{"compound": "LaCo2B2", "space_group": "I4/mmm", "system": "+3% uniaxial strain along [001]", "method": "PBEsol", "min. optical phonon freq. at Γ (imag. as negative) [1/cm]": 118.9, "phonon-limited basal-plane resistivity at room temperature [μΩ cm]": 25.20, "phonon-limited electrical resistivity ρc at room temperature [μΩ cm]": 17.37, "electron-phonon coupling strength λ": 0.331, "average distance an electron travels between collisions at room temperature [nm]": 6.978, "observed": "unstrained LaCo2B2 (I4/mmm): resistivity = 70 μΩ cm (polycrystal, 300 K, DC four-probe)"}
{"compound": "w-BN", "space_group": "P63mc", "system": "-0.8% biaxial strain in the (11-20) plane", "method": "PBEsol", "out-of-plane strain normal to (11-20) [%]": 0.177}
{"compound": "galena (PbS)", "method": "GW (G0W0@PBE)", "calculated min. direct gap [eV]": 0.766, "observed": "smallest direct gap = 0.41 eV (rocksalt, 300 K, direct)"}
{"compound": "Ti2CN", "space_group": "R3m", "system": "on the lattice of Hf2CN", "method": "r2SCAN", "density of electronic states g(E) within roughly 0.2 eV on either side of the Fermi level [states/eV per atom]": 0.497, "mean Fermi velocity ⟨vF⟩ [10⁵ m/s]": 3.476, "direction-averaged Drude plasma frequency [eV]": 3.655, "bare in-plane plasma frequency ωp,ab [eV]": 3.618, "c-axis Drude plasma frequency [eV]": 3.728, "(ρλ)_avg over directions [10⁻¹⁶ Ω m²]": 14.65}
{"compound": "hcp Mg", "system": "+1.5% biaxial strain in the (0001) plane", "method": "r2SCAN", "bulk resistivity × MFP, basal plane [10⁻¹⁶ Ω m²]": 10.95, "product of resistivity and electron mean free path along the c direction [10⁻¹⁶ Ω m²]": 10.33, "mean in-plane stress σ∥ (positive = tensile) [GPa]": 1.245}
{"compound": "wurtzite GaSb", "space_group": "P63mc", "method": "PET-OMAD-S (machine-learned potential)", "compression modulus [GPa]": 48, "observed": "GaSb (zincblende, F-43m): bulk modulus = 57 GPa"}
{"compound": "CuPt-ordered In0.5Ga0.5P", "space_group": "R3m", "method": "PBEsol", "atomic volume [Å³/atom]": 23}
{"compound": "AgAlS2", "space_group": "P3m1", "system": "+0.75% uniaxial strain along [0001]", "method": "PBEsol", "unit-cell edge length a [Å]": 3.488, "c-axis length [Å]": 6.808, "density [g/cc]": 4.607, "average distance from each atom to its closest neighbor [Å]": 2.401, "shortest bond length from Ag to its first coordination sphere [Å]": 2.402, "largest Ag–ligand distance in the first coordination shell [Å]": 2.662, "observed": "unstrained AgAlS2 (chalcopyrite, I-42d): density = 3.94 g/cm³; unstrained AgAlS2 (P3m1): a = 3.5, c = 6.84 Å (diffraction)"}
{"compound": "anatase TiO2", "space_group": "I4_1/amd", "system": "+2% biaxial strain in the (001) plane", "method": "PBEsol", "out-of-plane strain normal to (001) [%]": -2.774}
{"compound": "ordered Ge0.5Si0.5C", "space_group": "P-6m2", "system": "+1.5% shear strain between [11-20] and [0001]", "method": "HSE06@PBE", "calculated min. direct gap [eV]": 2.311}
{"compound": "rock-salt NaF", "space_group": "Fm-3m", "method": "PET-MAD-S 1.6 (machine-learned potential)", "atomic volume [Å³/atom]": 12, "observed": "volume = 12.49 Å³/atom (341 K, diffraction)"}
{"compound": "AlBNP", "space_group": "P3m1", "system": "at 8 GPa", "method": "WC", "calculated band gap [eV]": 1.0}
{"compound": "fcc Pt", "method": "PBEsol", "compression modulus [GPa]": 293, "observed": "bulk modulus = 278.3 GPa (298 K, isothermal)"}
{"compound": "B3 AlP", "system": "+1% uniaxial strain along [111]", "method": "GFN1-xTB (tight binding)", "strain energy Es [meV atom⁻¹]": 0.793, "σ_uniaxial (tensile > 0) [GPa]": 1.155}
{"compound": "GaAlN2", "space_group": "R-3m", "method": "PBEsol", "atomic volume [Å³/atom]": 9}
{"compound": "ordered W0.5Mo0.5", "space_group": "P2_1/m", "method": "PBEsol", "remark": "doubtful", "(ρλ)_avg over directions [10⁻¹⁶ Ω m²]": 6.897}
{"compound": "hexagonal K3Sb", "method": "PBE", "calculated min. direct gap [eV]": 0.456, "observed": "band gap = 1.1 eV (hexagonal, n-type photocathode)"}
{"compound": "zinc-blende CdTe", "space_group": "F-43m", "system": "+3% uniaxial strain along [001]", "method": "Stillinger-Weber (force field)", "strain energy Es [meV atom⁻¹]": 3.100, "σ_uniaxial (tensile > 0) [GPa]": 0.975}
{"compound": "wurtzite ZnTe", "method": "PBEsol", "atomic volume [Å³/atom]": 28, "observed": "volume = 27.59 Å³/atom (diffraction)"}
{"compound": "half-Heusler TiCoSb", "space_group": "F-43m", "system": "at 4 GPa", "method": "GW (G0W0@PBE)", "calculated band gap [eV]": 1.4}
{"compound": "GaBAs2", "space_group": "R3m", "method": "LDA", "calculated min. direct gap [eV]": 0.404}
{"compound": "HfTi2C3", "space_group": "I4/mmm", "method": "PBEsol", "formation enthalpy [eV/atom]": -0.9}
{"compound": "zinc-blende CdS", "system": "+3% biaxial strain in the (001) plane", "method": "LDA", "calculated band gap [eV]": 0.7, "observed": "unstrained CdS (zincblende, F-43m): band gap = 2.4 eV (300 K, direct)"}
{"compound": "half-Heusler YNiBi", "space_group": "F-43m", "method": "PBEsol", "compression modulus [GPa]": 91}
{"compound": "L10 AuCu", "space_group": "P4/mmm", "system": "at 9 GPa", "method": "PBE", "atomic volume [Å³/atom]": 14, "observed": "AuCu (P4/mmm) at ambient pressure: volume = 14.39 Å³/atom (diffraction)"}
{"compound": "ZrAu2In", "space_group": "Fm-3m", "system": "on the lattice of ZrCu2In", "method": "PBEsol", "density of electronic states g(E) within roughly 0.2 eV on either side of the Fermi level [states/eV per atom]": 0.305}
{"compound": "tetragonal PtS", "system": "-2% biaxial strain in the (001) plane", "method": "GW (G0W0@PBE)", "calculated min. direct gap [eV]": 1.160, "observed": "unstrained PtS (tetragonal, B17, P42/mmc): optical gap = 0.8 eV (polycrystal)"}
{"compound": "hcp Cd", "space_group": "P63/mmc", "system": "-0.8% uniaxial strain along [0001]", "method": "PBEsol", "min. optical phonon freq. at Γ (imag. as negative) [1/cm]": 37.86, "phonon-limited basal-plane resistivity at room temperature [μΩ cm]": 8.417, "phonon-limited electrical resistivity ρc at room temperature [μΩ cm]": 11.67, "electron-phonon coupling strength λ": 0.549, "average distance an electron travels between collisions at room temperature [nm]": 13.86, "observed": "unstrained Cd (P63/mmc): electron–phonon coupling constant = 0.4; unstrained Cd (hcp, P63/mmc): resistivity = 7.79 μΩ cm (along c, 298 K); unstrained Cd (hexagonal, P63/mmc): resistivity = 6.54 μΩ cm (single crystal, in the basal plane, 273 K)"}
{"compound": "Nb2C", "space_group": "P-3m1", "method": "PET-OMAD-S (machine-learned potential)", "atomic volume [Å³/atom]": 14}
{"compound": "ordered Ta0.5Nb0.5B", "space_group": "P4/mmm", "method": "PBEsol", "density of electronic states g(E) within roughly 0.2 eV on either side of the Fermi level [states/eV per atom]": 0.201, "mean Fermi velocity ⟨vF⟩ [10⁵ m/s]": 5.605, "modulus of rigidity (Hill average) [GPa]": 170.2, "Hill Young's modulus EH [GPa]": 418.8, "C11 [GPa]": 472.1, "C12 [GPa]": 215.2}
{"compound": "TaNi2", "space_group": "I4/mmm", "method": "PET-OMAD-S (machine-learned potential)", "C44 [GPa]": 87.75, "ν_VRH": 0.350}
{"compound": "rock-salt MgO", "method": "GW (G0W0@PBE)", "calculated min. direct gap [eV]": 7.214, "observed": "band gap = 7.8 eV"}